DFT results

compound & space group & case & observed & functional & remark & result \\
\hline
4H-ZnS & P63mc & Se substituting for S (site 2 of 2), 1 in 16 & - & PBE+D3(BJ) & doubtful: it includes the strain energy of another functional's geometry & substitutional energy 0.52 eV \\
AlIr & - & (110)-oriented film, ≈11-Å-thick layer & - & PBE & - & vacuum work function 5.04 eV \\
FeMgF$_{4}$ & No. 65 & (0 1 0)-oriented surface, 13.7 Å thick film & - & PBEsol & - & net magnetization 0.67 Bohr magnetons per atom \\
GaInMg$_{3}$O$_{6}$ & No. 160 & point defect $\mathrm{P_{O}}$ (site 3 of 6), 1-in-18 replacement & - & rSCAN & - & net spin magnetisation per cell 1 Bohr magnetons; maximum local spin moment 0.338 Bohr magnetons \\
MnP-type nickel monosilicide & No. 62 & (1 0 0)-oriented surface, 5.2 Å thick film & bulk NiSi (Pnma): band gap 0 eV (a metal, no gap) & PBEsol & - & computed band gap E$_{g}$ 0.00 eV \\
SnSi$_{2}$Ge$_{3}$ & No. 8 & neutral point defect $\mathrm{V_{Ge}}$ (site 4 of 4), 36 atoms/cell & - & r2SCAN & doubtful & net spin magnetisation per cell 0.250 Bohr magnetons; maximum local spin moment 0.058 Bohr magnetons \\
GeSb2Te4 & R3m & P substituting for Te (next to 3 Sb), 1 in 16 & - & r²SCAN+rVV10 & - & computed energy gap between occupied and unoccupied states 0.000 eV \\
ordered Ga$_{0.2}$Al$_{0.8}$Sb & No. 44 & (1 0 0)-oriented surface, 4.4 Å thick film & - & SCAN & - & VBM depth below vacuum 5.28 eV \\
rutile tungsten dioxide & No. 136 & (0 0 1)-oriented surface, 5.4 Å thick film & - & PBE & - & density of states N(E) averaged over approximately E$_{F}$ ± 0.2 eV 0.185 states/eV per atom \\
palladium (Pd) & - & (1 1 0)-oriented surface, 7.0 Å thick film & work function 5.2 eV (single crystal, (110) face, photoemission) & PBE & - & vacuum work function 4.77 eV \\
ordered Ge$_{0.5}$Si$_{0.5}$O$_{2}$ & No. 109 & (1 1 0)-oriented surface, 4.4 Å thick film & - & HSE06@PBE & - & computed minimum direct band gap 4.821 eV \\
ruthenium diselenide (RuSe$_{2}$) & No. 58 & point defect $\mathrm{I_{Se}}$, I doping level: 6.25% & undoped RuSe2 (Pa-3): band gap 0.76 eV (single crystal, optical absorption) & mBJ & doubtful: the moment doesn't fit the electron count, so bands are partly filled on this k-mesh & computed largest energy gap near the Fermi level 0.631 eV; computed energy gap between occupied and unoccupied states 0.000 eV \\
luzonite-type In$_{0.25}$Ga$_{0.75}$P & - & - & - & PBE & - & shear modulus (VRH average) 43.98 GPa; aggregate Young's modulus Y (VRH) 109.5 GPa; highest phonon frequency at q = 0 for the cell used in the calculation 347.1 cm^-1; ΔH$_{mix}$ relative to InP (F$\bar{4}$3m) and GaP (F$\bar{4}$3m) 21.36 meV/atom; Poisson's ratio from the Hill-averaged bulk and shear moduli 0.245; empirically estimated Vickers hardness 6.641 GPa \\
AlZnIr$_{4}$B$_{4}$ & No. 12 & (1 1 0)-oriented surface, 11.3 Å thick film & - & PET-OMat-S (machine-learned potential) & - & specific surface energy 1.82 J/m2 \\
ZnCdSeTe & No. 160 & - & - & PBE0+D3(BJ)-ATM & - & computed band gap E$_{g}$ 1.55 eV \\
HfZrAl6 & I4mm & Sc substituting for Hf, 20% Sc & - & PBE & - & density of states N(E) averaged over approximately E$_{F}$ ± 0.4 eV 0.275 states/eV per atom \\
Ga$_{2}$InAs$_{3}$ & No. 44 & (0 1 0)-oriented surface, 12.5 Å thick film & - & WC & - & VBM depth below vacuum 4.87 eV \\
Sc$_{2}$YN$_{3}$ & No. 164 & neutral point defect $\mathrm{V_{Y}}$, 24 atoms/cell & - & PBEsol & - & average outward relaxation of the first-neighbor shell around the defect 0.135 Å; largest displacement of a host atom 0.139 Å \\
cadmium(II) oxide (CdO) & No. 225 & (0 0 1)-oriented surface, 16.5 Å thick film & - & PBEsol & doubtful & vacuum work function 4.97 eV \\
Mo$_{6}$C$_{5}$ & No. 12 & (1 1 0)-oriented surface, 8.8 Å thick film & - & r²SCAN+SOC & doubtful: it includes the strain energy of another functional's geometry & specific surface energy 1.79 J/m2 \\
ordered WSe$_{1.75}$S$_{0.25}$ & No. 160 & two-dimensional (2D) nanosheet, number of layers: 2 & - & r2SCAN & - & computed minimum direct band gap 1.616 eV \\
α-lead monoxide & - & two-dimensional (2D) nanosheet, number of layers: 3 & - & rev-vdW-DF2 & - & cleavage energy E$_{cl}$ 0.29 J/m2 \\
Cu$_{2}$CoTi & No. 47 & (1 1 0)-oriented surface, 4.3 Å thick film & - & MACE-MPA-0 (machine-learned potential) & - & specific surface energy 1.33 J/m2 \\
AlInCu$_{2}$O$_{4}$ & No. 164 & (10$\bar{1}$0)-oriented surface, 13.5 Å thick film & - & PBE+U+D3(BJ) & - & VBM depth below vacuum 5.15 eV \\